Calculated properties

r2SCAN run on HfAuCoZn (F-43m) (remark: not the ground state) finished: formation energy from the elements = -0.32 eV atom⁻¹
PBEsol run on Ni2In3 (P-3m1), -1.6% uniaxial strain along [11-20] finished: lowest zone-center optical phonon frequency (negative if imaginary) = 110.0 cm-1
GW (G₀W₀@r2SCAN) run on AgHg2AlSe3S (Cm, #8) finished: calculated band gap Eg = 1.03 eV
HSE06+D3(BJ) run on Zr3S2Se4 (P-3m1, #164) finished: calculated band gap Eg = 0.71 eV
HSE06 run on Ga2Al5As2Sb5 (R3m, #160) finished: formation energy from the elements = -0.34 eV atom⁻¹
HISS+SOC run on PtGeTe (Pmn21, #31) finished: D(E) averaged from about 0.2 eV below to about 0.2 eV above EF = 0.055 states/eV per atom
PBEsol run on MgCuF4 (P21/c, #14) finished: modulus of rigidity (Hill average) = 39.09 GPa, Young's modulus E in the Hill approximation = 102.9 GPa, largest local magnetic moment (spin contribution) = 0.736 μB, Poisson's ratio from the Hill-averaged bulk and shear moduli = 0.316, aggregate compressional wave velocity VP = 5.984 km/s, transverse sound velocity vt of the polycrystalline aggregate = 3.105 km/s
MACE-MPA-0 (machine-learned potential) run on Ag2FeVS4 (Amm2, #38) (remark: not the ground state; doubtful) finished: modulus of rigidity (Hill average) = 8.61 GPa, Young's modulus E in the Hill approximation = 24.46 GPa, largest normal-mode wavenumber at the simulation cell's Brillouin-zone center = 328.5 cm-1, Poisson's ratio from the Hill-averaged bulk and shear moduli = 0.420, aggregate compressional wave velocity VP = 3.797 km/s, transverse sound velocity vt of the polycrystalline aggregate = 1.409 km/s
r2SCAN run on BaSrMnTeO6 (F-43m, #216) (remark: not the ground state) finished: conduction-band effective mass = 0.33 m_0
r2SCAN+D3(BJ) run on strontium metavanadate (C2/m, #12), (010) biaxial strain, ε = +2.4% finished: energy difference ΔE with respect to the unstrained lattice = 4.967 meV per atom, average in-plane normal stress (+ tensile, − compressive) = 2.254 GPa
r2SCAN run on CaGa2Si2 (P63/mmc, #194) (remark: doubtful) finished: D(E) averaged from about 0.2 eV below to about 0.2 eV above EF = 0.354 states/eV per atom
B1WC run on RbNaCdTe2 (I-4m2, #119) finished: calculated band gap Eg = 1.88 eV
PET-OMat-S (machine-learned potential) run on Y2CuAg (Amm2, #38) finished: formation energy from the elements = -0.28 eV atom⁻¹
MACE-MPA-0 (machine-learned potential) run on SnSi3CGe3 (R3m) finished: K0 = 79 GPa
MS-PBEl run on BaMg (Pm-3m, #221) finished: volume per atom = 42.4 Å3/atom
HSEsol run on MgCu2SnTe3Se (Cm, #8) finished: calculated band gap Eg = 0.95 eV
PBEsol run on Cu3TaS3Te (R3m, #160) finished: isotropically averaged refractive index n(λ → ∞) = 2.727, refractive index difference ne − no = 0.040
r2SCAN run on Ga7P2N2Sb3 (R3m, #160) finished: D(E) averaged from about 0.4 eV below to about 0.4 eV above EF = 0.104 states/eV per atom
HSE06 run on Ag3Sb (Pmmn, #59) finished: D(E) averaged from about 0.4 eV below to about 0.4 eV above EF = 0.163 states/eV per atom
r2SCAN run on AgAlCl3Br (P1, #1), with the lattice vectors of AgGaCl3Br (remark: without LO-TO splitting) finished: maximum zone-center phonon frequency (no LO-TO splitting) = 482 cm-1
PBEsol run on Sn2GePb5 (Pm, #6) finished: volume per atom = 37.2 Å3/atom
PBEsol run on NaBiTi2O6 (P4mm) finished: volume per atom = 12.3 Å3/atom
HSE06 run on MnSiAl (P42/mmc, #131) finished: calculated band gap Eg = 0.00 eV
HSE06 run on polonium dioxide (Fm-3m, #225) finished: volume per atom = 13.3 Å3/atom [experiment: volume = 15.33 Å³/atom (diffraction)]